Simulation summary

AuAgSb3 (space group C2)
functional: PBE
formation energy: 0.14 eV atom⁻¹

SnSiO4 (space group Pmn21), +1% biaxial strain in the (001) plane
functional: rigid-ion Morse (force field)
elastic strain energy: 2.479 meV atom⁻¹
direction-averaged in-plane stress σip (positive for tension): 3.871 GPa

copper cobalt tin selenide (Cu2CoSnSe4) (space group C2), under biaxial strain of +3% in the (001) plane
functional: SevenNet-0 (machine-learned potential)
average volume per atom: 23.8 Å³/atom
measured: unstrained Cu2CoSnSe4 (I-42m): volume = 22.72 Å³/atom (diffraction)

FePtNi2 (space group Pmm2)
functional: SevenNet-l3i5 (machine-learned potential)
bulk modulus B: 182 GPa

TaVO5 (space group P2/m)
functional: GLLB-SC
computed Eg^dir: 2.567 eV

Li2PdAl (space group F-43m)
functional: PET-MAD-S 1.6 (machine-learned potential)
lowest zone-center optical phonon frequency (negative if imaginary): 197.2 cm-1

rock salt lithium iodide
functional: LDA
computed bandgap energy: 4.29 eV
measured: band gap = 6.1 eV (rock salt, mostly low-temperature values)

SnGe2Si3N8 (space group C2/m), +3.6% uniaxial strain along [100], other dimensions held
functional: PBEsol
elastic strain energy: 19.17 meV atom⁻¹
tension-positive uniaxial stress: 17.08 GPa

cubic indium arsenide (space group F-43m), under biaxial strain of -1% in the (001) plane
functional: PBE
average volume per atom: 29.1 Å³/atom
measured: unstrained InAs (F-43m): volume = 27.79 Å³/atom (diffraction)

B2 ScAg (space group Pm-3m)
functional: PBE
ρ: 6.250 g cm⁻³
mean nearest-neighbour distance: 2.977 Å
length of lattice vector a: 3.437 Å
average distance from the Ag site to its 8 nearest neighbors: 2.977 Å
measured: a = 3.412 Å (experimental lattice constant quoted from earlier work)

ScAlN2 (space group P3m1), uniaxial strain ∥ [0001]: -0.75%
functional: SevenNet-l3i5+D3(BJ) (machine-learned potential)
average volume per atom: 12.3 Å³/atom

ScGaO3 (space group R32), external pressure of 8 GPa
functional: LDA
computed Eg^dir: 3.848 eV